First-principles data

| compound | space group | system | theory | remark | result | observed |
|---|---|---|---|---|---|---|
| Ti3Mo | Imma | - | HSEsol | - | theoretical band gap 0.00 eV | - |
| GaAlO3 | Cm | - | evGW0@PBEsol | - | theoretical band gap 5.84 eV | GaAlO3 (alloy, R-3c): band gap = 6.45 eV (film, XPS energy-loss onset) |
| InAlO$_3$ | R3m, #160 | - | DFT-PBEsol | - | static dielectric constant 10.2 | - |
| Ga$_4$InAlP$_4$Sb$_2$ | P1 | - | PET-OMAD-S (machine-learned potential) | - | polycrystalline longitudinal elastic wave velocity v$_l$ 4.908 km s⁻¹; transverse sound velocity v$_t$ of the polycrystalline aggregate 2.750 km s⁻¹; elastic Debye temperature θ$_D$ 318.4 K | - |
| Ga$_2$CO | R-3m, #166 | - | MACE-MPA-0 (machine-learned potential) | - | heat of formation -0.37 eV/atom | - |
| ScInS$_3$ | Cmc2$_1$, #36 | - | rVV10 | - | softest optical mode frequency at q = 0 (negative if unstable) 45.10 cm⁻¹ | - |
| ordered Hg$_{0.8}$Zn$_{0.2}$Se$_{0.4}$Te$_{0.6}$ | R3m, #160 | -2% biaxial strain in the (11-20) plane | GAM | - | softest optical mode frequency at q = 0 (negative if unstable) 15.40 cm⁻¹ | - |
| lonsdaleite germanium | - | +2.4% biaxial strain in the (0001) plane | DFT-r2SCAN | doubtful | strain energy E$_s$ 12.86 meV atom⁻¹ | - |
| KHg2GaSe4 | I-4 | - | MACE-MPA-0 (machine-learned potential) | - | heat of formation -0.49 eV/atom | - |
| CsLiS | R-3m, #166 | - | PET-OMAD-S (machine-learned potential) | without LO-TO splitting | maximum zone-center phonon frequency (no LO-TO splitting) 446 cm⁻¹ | - |
| ordered Cd$_{0.4}$Zn$_{0.6}$S$_{0.4}$Te$_{0.6}$ | R3m, #160 | at 1 GPa | MACE-MPA-0 (machine-learned potential) | without LO-TO splitting | maximum zone-center phonon frequency (no LO-TO splitting) 282 cm⁻¹ | - |
| magnesium metasilicate | R32, #155 | at 8 GPa | PET-OMAD-S (machine-learned potential) | - | volume 8.4 Å³ per atom | MgSiO3 (Pbca) at ambient pressure: volume = 10.39 Å³/atom (diffraction) |